Computed values

1. WMoS₂Te₂ in P6̄m2, 4 GPa: LDA (remark: without LO-TO splitting) highest phonon wavenumber at q = 0 (without LO–TO splitting) 414 cm^-1
2. NaH in Fm3̄m, (001) in-plane biaxial strain of +2%: PBE+D3(BJ) cell volume per atom 13.7 Å³/atom [expt.: unstrained NaH (Fm-3m): volume = 14.53 Å³/atom (diffraction)]
3. Ni6SiTe2 in I4mm: PBE cell volume per atom 14.7 Å³/atom
4. GeSi₁₁ in Cm, (001) in-plane biaxial strain of +2.4%: Tersoff (force field) elastic strain energy 11.80 meV atom⁻¹, mean in-plane stress (negative in compression) 3.805 GPa
5. Th₃Al₂ in P4/mbm, (001) in-plane biaxial strain of -1.5%: PBEsol (remark: without LO-TO splitting) highest phonon wavenumber at q = 0 (without LO–TO splitting) 330 cm^-1
6. Li₅AgO₂S in P4/mmm, +0.75% strain applied along the [100] axis: optB88-vdW elastic strain energy 0.194 meV atom⁻¹, axial stress under uniaxial loading (tensile positive) 0.609 GPa
7. In₂PAs in P4̄m2, +2.25% shear deformation between [001] and [100]: PBE lowest zone-center optical phonon frequency (negative if imaginary) 63.63 cm^-1
8. RuCoTi₂Si₈ in P2/m: PET-OMat-S (machine-learned potential) lowest zone-center optical phonon frequency (negative if imaginary) -109.2 cm^-1
9. HfVSSe₃, 2D form: r2SCAN net spin moment 0.19 μB per atom
10. AuCdSi₈ in Cmmm: PBEsol density 4.936 g/cc, mean distance to the closest neighbouring atom 2.445 Å, a-axis length 4.767 Å, b-axis length 13.73 Å, length of lattice vector c 5.489 Å, mean distance between the silicon site and the 4 closest atoms 2.453 Å
11. ZrCo₃B₂ in P6/mmm, uniaxial ε_[112̄0] = +2%, ε⊥ = 0: r2SCAN (remark: without LO-TO splitting) highest phonon wavenumber at q = 0 (without LO–TO splitting) 640 cm^-1
12. Ti₂Ru₃RhAl₂ in P4/mmm, (001) in-plane biaxial strain of -1%: PET-OMAD-S (machine-learned potential) cell volume per atom 13.5 Å³/atom
13. NaLi₂F₃ in P2/m, (010) in-plane biaxial strain of -0.5%: PBEsol cell volume per atom 9.6 Å³/atom
14. CoAg in P3m1, spin-paired calculation: LDA cell volume per atom 13.1 Å³/atom
15. Si₃C₂Ge in P3m1: PBEsol DOS within ~0.4 eV of EF 0.187 states/eV per atom
16. SnSi2 in Imm2: HSE06@PBE calculated bandgap energy 0.76 eV
17. VNbSi₂ in Pmmm: MACE-MPA-0 (machine-learned potential) (remark: without LO-TO splitting) highest phonon wavenumber at q = 0 (without LO–TO splitting) 390 cm^-1
18. Si₂GeSn in P4̄m2, (001) in-plane biaxial strain of -1.2%: PET-OMat-S (machine-learned potential) cell volume per atom 24.5 Å³/atom
19. Pb₂ZrTiO₆ in P4mm, (001) in-plane biaxial strain of +1.2%: PBEsol (remark: without LO-TO splitting) highest phonon wavenumber at q = 0 (without LO–TO splitting) 787 cm^-1
20. Er2Fe12P7 in P-6: PBE cell volume per atom 11.9 Å³/atom
21. baddeleyite TiO₂: PET-OMat-S (machine-learned potential) cell volume per atom 10.0 Å³/atom [expt.: volume = 8.68 Å³/atom (diffraction)]
22. Co₂Ti₂SiGe in P6̄m2, same cell size and shape as Co₂Ni₂SiGe: PBE calculated bandgap energy 0.00 eV
23. TiC₂ in P6/mmm: PBE density 5.000 g/cc, mean distance to the closest neighbouring atom 1.852 Å, a-axis length 2.671 Å, length of lattice vector c 3.865 Å, mean distance between the carbon site and the 3 closest atoms 1.542 Å
24. Ag: LDA DOS within ~0.2 eV of EF 0.259 states/eV per atom, shear modulus (VRH average) 36.82 GPa, aggregate Young's modulus Y (VRH) 101.3 GPa, elastic stiffness coefficient c11 161.3 GPa, elastic stiffness coefficient c12 122.8 GPa, elastic stiffness coefficient c44 56.68 GPa [expt.: shear modulus = 27 GPa (approximate), Young's modulus = 82.7 GPa (293 K, isotropic aggregate), C11 = 123 GPa, C12 = 93 GPa (cubic, single crystal, 298 K, adiabatic), C44 = 46.1 GPa]